DFT results

When PdK2F6 (P-3m1) is measured, the volume is 14.68 Å³/atom (diffraction). BLYP predicts that PdK2F6 (space group P-3m1) has an atomic volume of 16.3 Å3/atom. WC predicts that Cs2KZrOF5 (space group I4mm) has an atomic volume of 19.9 Å3/atom. r2SCAN gives CoFeTiSi (space group F-43m) (under biaxial strain of +0.75% in the (001) plane) an atomic volume of 11.5 Å3/atom. PBEsol gives Ga3InP3Sb (space group R3m) (under biaxial strain of +1% in the (0001) plane) an atomic volume of 23.8 Å3/atom.